Calculated properties

Q: What does PET-OMat-S (machine-learned potential) give for MoNiSi<sub>2</sub> (space group P2<sub>1</sub>)?
A: The E<sub>form</sub> is -0.35 eV atom⁻¹.

Task: estimate the DFT-PBEsol result for Cu<sub>2</sub>FeSnS<sub>4</sub> (space group Fmm2).
Answer: length of lattice vector a 7.601 Å, b 7.610 Å, lattice parameter c 10.50 Å, calculated density 4.700 g/cc, mean nearest-neighbour (NN) spacing 2.276 Å and shortest Sn nearest-neighbour distance 2.484 Å
When Cu2FeSnS4 (stannite, I-42m) is measured, the density is 4.4 g/cm³ (mineral specific gravity).

Task: estimate the PET-OMAD-S (machine-learned potential) result for In<sub>2</sub>NAs (space group P3m1) (biaxial ε<sub>∥</sub> = -0.5%, (10-10) plane).
Answer: E<sub>strain</sub> 0.424 meV atom⁻¹ and mean biaxial stress (tension positive) -0.611 GPa

Task: estimate the DFT-PBE result for Rh (space group Fm-3m).
Answer: atomic volume 14.1 Å3/atom
Measurements on it find a volume of 13.75 Å³/atom (diffraction).

Task: estimate the DFT-r2SCAN result for CuIn5S4Se4 (space group Cmm2) (-4.5% uniaxial strain along [010]).
Answer: length of lattice vector a 7.974 Å, b 7.829 Å, lattice parameter c 11.62 Å, calculated density 4.953 g/cc, mean nearest-neighbour (NN) spacing 2.459 Å and shortest In nearest-neighbour distance 2.448 Å

Task: estimate the vdW-DF-cx result for NbTaTi2Si4 (space group Pmmm).
Answer: calculated electronic band gap 0.00 eV

Q: What does DFT-PBE give for CaHfAu2Sn4 (space group P4/mmm)?
A: The electronic DOS in a window of about ±0.2 eV centered on the Fermi energy is 0.483 states/eV per atom.

Task: estimate the PBE+D3(BJ) result for ZrPtS<sub>4</sub> (space group C2/m).
Answer: harmonic average of the effective mass of holes over crystal directions 0.593 m_0, G<sub>VRH</sub> 17.11 GPa, isotropic Young's modulus in the Voigt–Reuss–Hill (VRH) scheme 44.43 GPa, highest Γ-point phonon frequency of the simulation cell 341.4 1/cm, total energy with respect to the P2/m-ordered phase -14.89 meV atom⁻¹ and Poisson's ratio ν<sub>H</sub> in the Hill approximation 0.298

Task: estimate the SevenNet-0 (machine-learned potential) result for fergusonite YNbO<sub>4</sub> (uniaxially strained by +0.75% along [001]).
Answer: atomic volume 12.8 Å3/atom
In experiments on unstrained YNbO4 (C2/c), the volume is 12.36 Å³/atom (diffraction).

Task: estimate the DFT-PBEsol result for KLiTaNbO<sub>6</sub> (space group R3).
Answer: calculated density 5.271 g/cc, mean nearest-neighbour (NN) spacing 2.000 Å, length of lattice vector a 5.368 Å, lattice parameter c 15.75 Å and ⟨d⟩ from the K site to its 6 NNs 2.612 Å

Q: What does DFT-PBE give for LaGdV2O6 (space group P4/mmm) (at 4 GPa) (remark: not the ground state; doubtful)?
A: The electronic DOS in a window of about ±0.2 eV centered on the Fermi energy is 0.873 states/eV per atom and the spin polarization P close to the Fermi level is -40.00 %.

Q: What does PBE+D3(BJ) give for SnCl4 (space group P2/c) (remark: doubtful)?
A: The atomic volume is 27.2 Å3/atom.

Q: What does DFT-PBEsol give for Ag (space group Fm-3m)?
A: The electronic DOS in a window of about ±0.2 eV centered on the Fermi energy is 0.263 states/eV per atom, the average v<sub>F</sub> is 14.18 10⁵ m/s, the G<sub>VRH</sub> is 34.85 GPa, the isotropic Young's modulus in the Voigt–Reuss–Hill (VRH) scheme is 95.26 GPa, the second-order elastic constant C<sub>11</sub> is 143.6 GPa and the second-order elastic constant C<sub>12</sub> is 106.5 GPa.
As measured, it has a shear modulus of 30 GPa (polycrystal, annealed, commercial purity), a Young's modulus of 79 GPa (polycrystal, 291 K, worked, static or longitudinal vibrations), a C11 of 123 GPa and a C12 of 89.7 GPa (fcc, single crystal, 298 K).

Q: What does vdW-DF-cx give for Mo<sub>4</sub>S<sub>3</sub>Te<sub>5</sub> (space group Pm)?
A: The electronic DOS in a window of about ±0.4 eV centered on the Fermi energy is 0.382 states/eV per atom.

Task: estimate the DFT-PBE result for SrPbRu<sub>2</sub>O<sub>6</sub> (space group I-42m) (biaxial ε<sub>∥</sub> = -0.5%, (001) plane).
Answer: (001) out-of-plane strain 0.465 %

Task: estimate the DFT-PBE result for PrHg<sub>2</sub> (space group P6/mmm) (+1.2% shear deformation between [1-100] and [0001]) (remark: not the ground state).
Answer: electronic DOS in a window of about ±0.2 eV centered on the Fermi energy 1.908 states/eV per atom, average v<sub>F</sub> 1.588 10⁵ m/s, spin polarization P close to the Fermi level 78.55 %, maximum local spin moment 2.254 μB, E<sub>strain</sub> 0.178 meV atom⁻¹ and shear stress 0.200 GPa

Q: What does DFT-PBEsol give for SiCO<sub>4</sub> (space group P2)?
A: The length of lattice vector a is 4.951 Å, the b is 4.378 Å, the lattice parameter c is 7.935 Å, the calculated density is 3.016 g/cc, the mean nearest-neighbour (NN) spacing is 1.443 Å and the β (conventional cell) is 91.25 °.

Task: estimate the PET-MAD-S 1.6 (machine-learned potential) result for L11 NiCu (space group R-3m) (-2.4% uniaxial strain along [1-100]).
Answer: atomic volume 10.7 Å3/atom

Q: What does DFT-PBEsol give for VWO<sub>5</sub> (space group I4mm)?
A: The calculated density is 4.553 g/cc, the mean nearest-neighbour (NN) spacing is 1.811 Å, the length of lattice vector a is 5.074 Å, the lattice parameter c is 8.918 Å and the ⟨d⟩ from the V site to its 5 NNs is 1.816 Å.

Task: estimate the DFT-PBE result for zinc-blende AlAs (space group F-43m).
Answer: static relative permittivity 11.6
Measurements on it find a static permittivity of 10.06 (zincblende).

Q: What does DFT-r2SCAN give for HfWN2 (space group P-6) (+2.25% biaxial strain in the (0001) plane, other dimensions held)?
A: The electronic DOS in a window of about ±0.4 eV centered on the Fermi energy is 0.158 states/eV per atom, the E<sub>strain</sub> is 24.86 meV atom⁻¹ and the mean biaxial stress (tension positive) is 15.01 GPa.

Task: estimate the GW (G0W0 from PBE) result for antifluorite Li<sub>2</sub>S.
Answer: calculated electronic band gap 5.00 eV

Task: estimate the DFT-PBE result for layered perovskite Sr<sub>2</sub>RuO<sub>4</sub> (biaxial ε<sub>∥</sub> = -1.6%, (001) plane).
Answer: (001) out-of-plane strain 1.018 %

Q: What does DFT (LDA) give for CsI (space group Fm-3m)?
A: The mean clamped-ion dielectric constant is 3.043, the long-wavelength index of refraction (isotropic average) is 1.744 and the birefringence Δn (n<sub>e</sub> − n<sub>o</sub>) is 0.000.
When CsI (Pm-3m) is measured, the electronic permittivity is 3.02 and the refractive index is 1.74 (mid-IR optics).

Task: estimate the SevenNet-l3i5 (machine-learned potential) result for Sn<sub>2</sub>Re<sub>2</sub>S<sub>7</sub>Se (space group Pm) (remark: doubtful: it includes the strain energy of another functional's geometry).
Answer: E<sub>form</sub> -0.11 eV atom⁻¹

Q: What does DFT-PBE give for PdNiGe<sub>2</sub> (space group Pmn2<sub>1</sub>) (biaxial ε<sub>∥</sub> = -0.8%, (010) plane)?
A: The length of lattice vector a is 3.525 Å, the b is 5.679 Å, the lattice parameter c is 6.044 Å, the calculated density is 8.519 g/cc, the mean nearest-neighbour (NN) spacing is 2.433 Å and the shortest Ge nearest-neighbour distance is 2.428 Å.

Task: estimate the DFT-PBEsol result for HfWO<sub>4</sub> (space group Cmmm).
Answer: calculated density 9.975 g/cc, mean nearest-neighbour (NN) spacing 2.025 Å, length of lattice vector a 6.768 Å, b 6.943 Å, lattice parameter c 3.021 Å and ⟨d⟩ from the W site to its 6 NNs 2.034 Å

Q: What does DFT-PBE give for Ir<sub>2</sub>Pd<sub>2</sub>Si<sub>3</sub>Ge (space group Pm)?
A: The atomic volume is 15.1 Å3/atom.

Task: estimate the DFT-PBE result for Ti<sub>3</sub>VWC<sub>5</sub> (space group R3m).
Answer: atomic volume 10.0 Å3/atom

Task: estimate the SevenNet-l3i5 (machine-learned potential) result for SnLa<sub>2</sub>TiO<sub>6</sub> (space group R-3) (remark: without LO-TO splitting).
Answer: maximum zone-center phonon frequency (no LO-TO splitting) 604 1/cm

Task: estimate the PET-MAD-S 1.6+D3(BJ) (machine-learned potential) result for Li2SrHfGe2 (space group P-62m) (-1.2% uniaxial strain along [11-20]).
Answer: atomic volume 19.7 Å3/atom

Task: estimate the DFT-PBE result for BaP<sub>2</sub> (space group P6/mmm).
Answer: calculated electronic band gap 0.00 eV